Simulation summary

Within HSE, CaLaO2(O2) [Cm] is found to have a highest Γ-point phonon frequency without LO–TO splitting (HSE06) of 1269 cm^-1, an absolute Raman efficiency of the dominant line above 50 cm⁻¹ at the HSE06 level of 282.2 10⁻⁹ per cm and steradian, a total Raman dS/dΩ (HSE06, non-LO modes with ω > 50 cm⁻¹) of 1106.5 10⁻⁹ per cm and steradian, an area of the dominant Raman line normalised to that of the whole spectrum, from the HSE06 hybrid functional of 26 % and an ω of the strongest Raman mode in HSE06 of 1269 cm^-1. K2AgAlAs2 [Ibam] was studied in HSE, where its highest Γ-point phonon frequency without LO–TO splitting (HSE06) equals 353 cm^-1, its IR intensity of the strongest mode (HSE06) equals 513 km/mol per formula unit, its volume-normalised total infrared band strength at the HSE06 level equals 6.92 km/mol per Å³, its strongest IR line intensity normalized to the sum of all IR intensities, calculated with HSE06 equals 44 % and its position of the strongest IR peak (HSE06) equals 285 cm^-1. YInO3 [R-3] was studied in HSE06+D3, where its highest Γ-point phonon frequency without LO–TO splitting (HSE06) equals 625 cm^-1, its strongest IR line intensity normalized to the sum of all IR intensities, calculated with HSE06 equals 41 %, its IR intensity of the strongest mode (HSE06) equals 1611 km/mol per formula unit, its volume-normalised total infrared band strength at the HSE06 level equals 59.94 km/mol per Å³ and its position of the strongest IR peak (HSE06) equals 405 cm^-1. Experimentally, YInO3 (P63cm) has a highest zone-centre phonon of 611 cm⁻¹ (powder, 295 K, Raman). Within HSE, Cu3ScGa2O6 [P-3m1] is found to have a highest Γ-point phonon frequency without LO–TO splitting (HSE06) of 769 cm^-1, an IR intensity of the strongest mode (HSE06) of 2339 km/mol per formula unit, a volume-normalised total infrared band strength at the HSE06 level of 50.64 km/mol per Å³ and a strongest IR line intensity normalized to the sum of all IR intensities, calculated with HSE06 of 33 %. Within HSE, CuGaSi2As4 [Pc] is found to have a highest Γ-point phonon frequency without LO–TO splitting (HSE06) of 422 cm^-1, an IR intensity of the strongest mode (HSE06) of 264 km/mol per formula unit, a volume-normalised total infrared band strength at the HSE06 level of 6.97 km/mol per Å³, a strongest IR line intensity normalized to the sum of all IR intensities, calculated with HSE06 of 22 % and a position of the strongest IR peak (HSE06) of 399 cm^-1. CaHf2O2N2 [R-3m] was studied in HSE, where its highest Γ-point phonon frequency without LO–TO splitting (HSE06) equals 776 cm^-1, its IR intensity of the strongest mode (HSE06) equals 3639 km/mol per formula unit, its volume-normalised total infrared band strength at the HSE06 level equals 75.01 km/mol per Å³, its strongest IR line intensity normalized to the sum of all IR intensities, calculated with HSE06 equals 48 % and its position of the strongest IR peak (HSE06) equals 569 cm^-1. hexagonal InN was studied in HSE, where its highest Γ-point phonon frequency without LO–TO splitting (HSE06) equals 591 cm^-1. As measured, InN (F-43m) has a highest zone-centre phonon of 457 cm⁻¹ (film, Raman scattering). Within HSE, ZnF2 [Pa-3] is found to have a highest Γ-point phonon frequency without LO–TO splitting (HSE06) of 439 cm^-1, an IR intensity of the strongest mode (HSE06) of 403 km/mol per formula unit, a volume-normalised total infrared band strength at the HSE06 level of 21.60 km/mol per Å³, a strongest IR line intensity normalized to the sum of all IR intensities, calculated with HSE06 of 58 % and a position of the strongest IR peak (HSE06) of 273 cm^-1. In the lab, ZnF2 (P42/mnm) shows a highest zone-centre phonon of 522 cm⁻¹ (polarized Raman scattering at room temperature). Within HSE, RbPrCdS3 [Cmcm] is found to have a highest Γ-point phonon frequency without LO–TO splitting (HSE06) of 294 cm^-1, an IR intensity of the strongest mode (HSE06) of 737 km/mol per formula unit, a volume-normalised total infrared band strength at the HSE06 level of 10.57 km/mol per Å³, a strongest IR line intensity normalized to the sum of all IR intensities, calculated with HSE06 of 39 % and a position of the strongest IR peak (HSE06) of 159 cm^-1. BaCu2O2 [I4_1/amd] was studied in HSE, where its highest Γ-point phonon frequency without LO–TO splitting (HSE06) equals 607 cm^-1, its IR intensity of the strongest mode (HSE06) equals 539 km/mol per formula unit, its volume-normalised total infrared band strength at the HSE06 level equals 20.68 km/mol per Å³ and its strongest IR line intensity normalized to the sum of all IR intensities, calculated with HSE06 equals 31 %. Within HSE, KH [P63/mmc] is found to have a highest Γ-point phonon frequency without LO–TO splitting (HSE06) of 787 cm^-1, an IR intensity of the strongest mode (HSE06) of 1911 km/mol per formula unit, a volume-normalised total infrared band strength at the HSE06 level of 63.27 km/mol per Å³, a strongest IR line intensity normalized to the sum of all IR intensities, calculated with HSE06 of 66 % and a position of the strongest IR peak (HSE06) of 440 cm^-1. Within HSE, Sr2La2MgO4(O2)2 [C2/c] is found to have a highest Γ-point phonon frequency without LO–TO splitting (HSE06) of 954 cm^-1. RaPrCuS3 [Pnma] was studied in HSE, where its highest Γ-point phonon frequency without LO–TO splitting (HSE06) equals 300 cm^-1, its IR intensity of the strongest mode (HSE06) equals 586 km/mol per formula unit, its volume-normalised total infrared band strength at the HSE06 level equals 14.94 km/mol per Å³ and its strongest IR line intensity normalized to the sum of all IR intensities, calculated with HSE06 equals 27 %. Within HSE, rock salt YN is found to have a highest Γ-point phonon frequency without LO–TO splitting (HSE06) of 199 cm^-1, an IR intensity of the strongest mode (HSE06) of 4093 km/mol per formula unit, a volume-normalised total infrared band strength at the HSE06 level of 140.68 km/mol per Å³, a strongest IR line intensity normalized to the sum of all IR intensities, calculated with HSE06 of 100 % and a position of the strongest IR peak (HSE06) of 199 cm^-1. 1T-GeS2 [P-3m1] was studied in HSE06+D3, where its highest Γ-point phonon frequency without LO–TO splitting (HSE06) equals 417 cm^-1, its strongest IR line intensity normalized to the sum of all IR intensities, calculated with HSE06 equals 94 %, its IR intensity of the strongest mode (HSE06) equals 1391 km/mol per formula unit, its volume-normalised total infrared band strength at the HSE06 level equals 26.37 km/mol per Å³ and its position of the strongest IR peak (HSE06) equals 233 cm^-1. Sr3SnS4 [R-3m] was studied in HSE, where its highest Γ-point phonon frequency without LO–TO splitting (HSE06) equals 273 cm^-1, its IR intensity of the strongest mode (HSE06) equals 1173 km/mol per formula unit, its volume-normalised total infrared band strength at the HSE06 level equals 17.36 km/mol per Å³ and its strongest IR line intensity normalized to the sum of all IR intensities, calculated with HSE06 equals 31 %. Within HSE, BaMn2V2O8 [R-3] is found to have a highest Γ-point phonon frequency without LO–TO splitting (HSE06) of 979 cm^-1, an IR intensity of the strongest mode (HSE06) of 5558 km/mol per formula unit, a volume-normalised total infrared band strength at the HSE06 level of 57.83 km/mol per Å³, a strongest IR line intensity normalized to the sum of all IR intensities, calculated with HSE06 of 55 % and a position of the strongest IR peak (HSE06) of 732 cm^-1. Within HSE, AgCd2InS4 [I-4] is found to have a highest Γ-point phonon frequency without LO–TO splitting (HSE06) of 315 cm^-1, an IR intensity of the strongest mode (HSE06) of 825 km/mol per formula unit, a volume-normalised total infrared band strength at the HSE06 level of 10.84 km/mol per Å³, a strongest IR line intensity normalized to the sum of all IR intensities, calculated with HSE06 of 38 % and a position of the strongest IR peak (HSE06) of 216 cm^-1. Within HSE06+D3, AlTeI [Pnma] is found to have a highest Γ-point phonon frequency without LO–TO splitting (HSE06) of 431 cm^-1, a strongest IR line intensity normalized to the sum of all IR intensities, calculated with HSE06 of 41 %, an IR intensity of the strongest mode (HSE06) of 266 km/mol per formula unit and a volume-normalised total infrared band strength at the HSE06 level of 6.34 km/mol per Å³. Within HSE, Ho2HfO2N2 [Pbam] is found to have a highest Γ-point phonon frequency without LO–TO splitting (HSE06) of 723 cm^-1, an IR intensity of the strongest mode (HSE06) of 2888 km/mol per formula unit, a volume-normalised total infrared band strength at the HSE06 level of 102.30 km/mol per Å³, a strongest IR line intensity normalized to the sum of all IR intensities, calculated with HSE06 of 31 % and a position of the strongest IR peak (HSE06) of 280 cm^-1. Cu2NiO3 [Pmmn] was studied in HSE, where its highest Γ-point phonon frequency without LO–TO splitting (HSE06) equals 587 cm^-1, its IR intensity of the strongest mode (HSE06) equals 1209 km/mol per formula unit, its volume-normalised total infrared band strength at the HSE06 level equals 52.36 km/mol per Å³, its strongest IR line intensity normalized to the sum of all IR intensities, calculated with HSE06 equals 39 % and its position of the strongest IR peak (HSE06) equals 458 cm^-1. Within HSE, Cu2HfO3 [P63cm] is found to have a highest Γ-point phonon frequency without LO–TO splitting (HSE06) of 787 cm^-1, an IR intensity of the strongest mode (HSE06) of 1298 km/mol per formula unit, a volume-normalised total infrared band strength at the HSE06 level of 44.16 km/mol per Å³ and a strongest IR line intensity normalized to the sum of all IR intensities, calculated with HSE06 of 36 %. Within HSE06+D3, B2O3 [P2_12_12_1] is found to have a highest Γ-point phonon frequency without LO–TO splitting (HSE06) of 1541 cm^-1, a strongest IR line intensity normalized to the sum of all IR intensities, calculated with HSE06 of 42 %, an IR intensity of the strongest mode (HSE06) of 2401 km/mol per formula unit, a volume-normalised total infrared band strength at the HSE06 level of 112.11 km/mol per Å³ and a position of the strongest IR peak (HSE06) of 1277 cm^-1. Within HSE, LiGaSi2As4 [I-42m] is found to have a highest Γ-point phonon frequency without LO–TO splitting (HSE06) of 480 cm^-1, an IR intensity of the strongest mode (HSE06) of 680 km/mol per formula unit, a volume-normalised total infrared band strength at the HSE06 level of 9.90 km/mol per Å³, a strongest IR line intensity normalized to the sum of all IR intensities, calculated with HSE06 of 40 % and a position of the strongest IR peak (HSE06) of 372 cm^-1.